Computed values

formula; symmetry; system; theory; volume [Å^3/atom]; measured
AgY2ScC; P4/mmm; -; OFR2; 21.2; -
monoclinic ordered InAs0.5Sb0.5; Cm, monoclinic; -; WC; 31.2; -
rhombohedral MgAl2Se4; R-3m, rhombohedral; -; rev-vdW-DF2; 24.2; -
MoN2; P63/mmc; +2.4% uniaxial strain along [1-100]; PET-OMat-S (machine-learned potential); 9.7; -
rhombohedral ordered Cs0.5RbNa1.5Sb; R-3m, rhombohedral; -; revTPSS; 44.0; -
LiIrBi2O6; R3; -; vdW-DF-C09; 12.2; -
tetragonal BaAl2Ge2; I4/mmm, tetragonal; -; WC; 22.7; volume 23.56 Å³/atom (diffraction)
tetragonal RuAl7; P4/mmm, tetragonal; -; vdW-DF; 16.0; -